LDA gives Pb substituting for In (next to 8 In and 4 Y) in YScIn6 (space group P4/mmm) (1 in 24) a density of states within about 0.4 eV of the Fermi level of 0.438 states/eV per atom.

r²SCAN gives TiNi4P2 (space group P42/mnm) a density of states within about 0.4 eV of the Fermi level of 0.731 states/eV per atom.

GGA-PBEsol predicts that Mn substituting for Ti (12-fold site) in Ti5Te4 (space group I4/m) (10% Mn) has a density of states within about 0.4 eV of the Fermi level of 0.810 states/eV per atom, a spin polarisation near the Fermi level of 3.90 % and a largest spin moment on one atom of 2.627 μB.

r²SCAN gives a V_{Ni}⁰ center (4-fold site) in cubic AuNi₅Se₈ (space group F-43m, cubic) (supercell of 28 atoms) a density of states within about 0.4 eV of the Fermi level of 0.575 states/eV per atom.

BLYP gives Ga substituting for Si in NaAlSi (space group P4/nmm) (1 in 8) a density of states within about 0.4 eV of the Fermi level of 0.164 states/eV per atom.

HSE gives tetragonal La₂YSn (space group P4/mmm, tetragonal) a density of states within about 0.4 eV of the Fermi level of 0.983 states/eV per atom.

r²SCAN predicts that a neutral Pd-on-Zn antisite (site 2 of 3) in La2Pd3Zn4Al (space group P-4m2) (30-atom cell) has a density of states within about 0.4 eV of the Fermi level of 0.506 states/eV per atom.

GGA-PBEsol gives Pd3AuBi2Sb6 (space group R-3) a density of states within about 0.4 eV of the Fermi level of 0.409 states/eV per atom.

OFR2 predicts that tetragonal FeB (space group I4₁/amd, tetragonal) has a density of states within about 0.4 eV of the Fermi level of 0.602 states/eV per atom, a spin polarisation near the Fermi level of -43.55 % and a largest spin moment on one atom of 1.628 μB. In experiments on FeB (Pnma), the ordered moment is 1.1 μB (for Fe, 4 K, magnetisation).

GGA-PBEsol gives a Sr_{Ca} center (6-fold site) in hexagonal Ca₅Ir₃O₁₂ (space group P-62m, hexagonal) (1 out of 10) a density of states within about 0.4 eV of the Fermi level of 0.528 states/eV per atom.

r²SCAN gives a Ni_{Zr}⁰ center in tetragonal Zr₄NiGa (space group I422, tetragonal) (supercell of 24 atoms) a density of states within about 0.4 eV of the Fermi level of 1.035 states/eV per atom.

LDA gives a V_{Pt}⁰ center (site 2 of 4) in trigonal Pt₄S₆SeTe (space group P3m1, trigonal) (supercell of 36 atoms) a density of states within about 0.4 eV of the Fermi level of 0.325 states/eV per atom.

vdW-DF2 predicts that a Ba_{Ca} center in tetragonal CaLaPd₅P₂ (space group P4/mmm, tetragonal) (1 out of 4) has a density of states within about 0.4 eV of the Fermi level of 0.287 states/eV per atom.

r²SCAN gives orthorhombic TaV₃Pt₈Ni₄ (space group I222, orthorhombic) a density of states within about 0.4 eV of the Fermi level of 0.796 states/eV per atom, a spin polarisation near the Fermi level of 44.58 %, a largest spin moment on one atom of 1.209 μB and an energy of mixing from TaPt2Ni and VPt2Ni in the I-4m2 structure of -2.422 meV/atom.

HSE predicts that a Nᵢ⁰ center in triclinic In₄AlN₂As₃ (space group P1, triclinic) (supercell of 30 atoms) has a density of states within about 0.4 eV of the Fermi level of 0.152 states/eV per atom.

GGA-PBEsol predicts that Nb3Co8Al (space group P3m1) has a density of states within about 0.4 eV of the Fermi level of 1.315 states/eV per atom, a spin polarisation near the Fermi level of -6.84 % and a largest spin moment on one atom of 0.491 μB.

r²SCAN predicts that a neutral Hf-on-Ga antisite in Hf3Ti7Ga3Sb3 (space group P-62m) (32-atom cell) has a density of states within about 0.4 eV of the Fermi level of 0.768 states/eV per atom.

GGA-PBEsol gives a Nᵢ⁰ center in tetragonal GdCo₂Si₂ (space group I4/mmm, tetragonal) (supercell of 40 atoms) a density of states within about 0.4 eV of the Fermi level of 0.611 states/eV per atom, a spin polarisation near the Fermi level of 1.46 %, a net spin moment of the cell of 0.846 μB and a largest spin moment on one atom of 7.031 μB.

HSE gives hexagonal SrPd₃CuAg (space group P6₃/mmc, hexagonal) a density of states within about 0.4 eV of the Fermi level of 0.236 states/eV per atom.

mBEEF predicts that AuAgSb (space group F-43m) has a density of states within about 0.4 eV of the Fermi level of 0.326 states/eV per atom.

r²SCAN+rVV10 gives Sc2Co3Ga (space group R-3m) (remark: doubtful: a missing or small moment may come from starting with too little spin, or none) a density of states within about 0.4 eV of the Fermi level of 1.208 states/eV per atom.

rVV10 gives trigonal TaMoSSe₃ (space group P3m1, trigonal) a density of states within about 0.4 eV of the Fermi level of 0.376 states/eV per atom.

HSE predicts that a V_{Mn}⁰ center (14-fold site) in rhombohedral Mn₃Ga₄ (space group R-3m, rhombohedral) (supercell of 28 atoms) has a density of states within about 0.4 eV of the Fermi level of 0.319 states/eV per atom, a spin polarisation near the Fermi level of -21.23 %, a net spin moment of the cell of 38 μB and a largest spin moment on one atom of 3.699 μB.

r²SCAN gives orthorhombic AgRh₃Ni₅ (space group Fmm2, orthorhombic) a density of states within about 0.4 eV of the Fermi level of 1.010 states/eV per atom, a spin polarisation near the Fermi level of -54.93 % and a largest spin moment on one atom of 0.943 μB.

SG4 gives a neutral Al vacancy (site 2 of 2) in Co2NiCuAl4 (space group Amm2) (32-atom cell) a density of states within about 0.4 eV of the Fermi level of 0.570 states/eV per atom.

MGGAC predicts that an Ir_{Co} center in cubic FeCoNiAl (space group F-43m, cubic) (1 out of 8) has a density of states within about 0.4 eV of the Fermi level of 0.622 states/eV per atom, a spin polarisation near the Fermi level of -59.13 %, a net spin moment of the cell of 42.66 μB and a largest spin moment on one atom of 3.216 μB.

GGA-PBEsol predicts that Pd substituting for W in hP12-WB2 (space group P63/mmc) (25% Pd) has a density of states within about 0.4 eV of the Fermi level of 0.239 states/eV per atom.

MGGAC gives tetragonal Hf₄MoPd₃ (space group P4/mmm, tetragonal) a density of states within about 0.4 eV of the Fermi level of 0.850 states/eV per atom.

GGA-PBEsol gives a V_{Ag}⁰ center in tetragonal Ca₃Pd₂Ag (space group P4/mmm, tetragonal) (supercell of 24 atoms) a density of states within about 0.4 eV of the Fermi level of 0.413 states/eV per atom.

r²SCAN gives Ga3AlN2P2 (space group Cm) a density of states within about 0.4 eV of the Fermi level of 0.063 states/eV per atom.

GGA-PBEsol predicts that a La_{Ca} center in tetragonal ordered Sr₀.₇₅Ca₀.₂₅Zn (space group P4/mmm, tetragonal) (1 out of 4) has a density of states within about 0.4 eV of the Fermi level of 0.677 states/eV per atom.

PBEsol+D3(BJ) gives a Cd_{Cu} center in trigonal Cu₂Al₃ (space group P-3m1, trigonal) (1 out of 12) a density of states within about 0.4 eV of the Fermi level of 0.294 states/eV per atom.